Calculated properties

niobium oxyphosphate (No. 129), ε_biax = +0.8% in the (100) plane | SevenNet-0+D3(BJ) (machine-learned potential) | E_strained − E_unstrained 1.103 meV atom⁻¹ | mean biaxial stress (tension positive) 1.746 GPa
InGa6As5Sb2 (No. 44), ε_biax = +2% in the (001) plane | r2SCAN | lowest zone-center optical phonon frequency (negative if imaginary) 37.90 cm^-1
MgCdS2 (P-4m2) | r2SCANh | computed energy band gap 3.2 eV
ScCu3In2O6 (No. 164) | PBEsol | bulk modulus B_0 139 GPa
Cs2TiBr5I (No. 107), ε_biax = -1% in the (110) plane | r2SCAN (remark: without LO-TO splitting) | highest-frequency Γ mode without LO–TO splitting 255 cm^-1
ordered Mg0.2Cd0.8O (No. 87) | HSE06 | lowest zone-center optical phonon frequency (negative if imaginary) 80.80 cm^-1
ordered AgGaS0.5Te1.5 (No. 5), at 1.5 GPa | r2SCAN | volume per atom 27 A^3/atom
Sr5Ga (No. 123) | MACE-MPA-0 (machine-learned potential) | elastic constant C44 12.16 GPa | Poisson's ratio (Voigt–Reuss–Hill average) 0.265 | longitudinal acoustic velocity (polycrystalline average) 3.236 km/s | aggregate shear-wave velocity V_S 1.829 km/s | Debye temperature derived from elastic moduli 170.1 K
MgCu2In (No. 123) | HSE06 (remark: without LO-TO splitting) | highest-frequency Γ mode without LO–TO splitting 248 cm^-1
AlGeP (No. 156) | r2SCAN | volume per atom 21 A^3/atom
YCu2Al3 (No. 191), +3% shear, axes [0001] and [11-20] | r2SCAN | N(E) within ~0.2 eV of E_F 0.237 states/eV per atom | E_strained − E_unstrained 4.023 meV atom⁻¹ | shear stress 2.606 GPa
PdAu2Zn2 (R-3m) | HSE06 (remark: without LO-TO splitting) | highest-frequency Γ mode without LO–TO splitting 175 cm^-1
Hf4Nb4ZnIn (No. 65) | r2SCAN | computed energy band gap 0.0 eV
Zr4Al5B3 (P-6m2) | r2SCAN | N(E) within ~0.4 eV of E_F 0.155 states/eV per atom | max. Γ phonon freq. (computed cell) 616.1 cm^-1
SnPbS2 (R-3m) | r2SCAN (remark: without LO-TO splitting) | highest-frequency Γ mode without LO–TO splitting 229 cm^-1
2H-MoTe2 (P63/mmc), -1% uniaxial strain along [11-20] | r2SCAN+rVV10 | volume per atom 26 A^3/atom [measured: unstrained MoTe2 (P63/mmc): volume = 24.96 Å³/atom (diffraction)]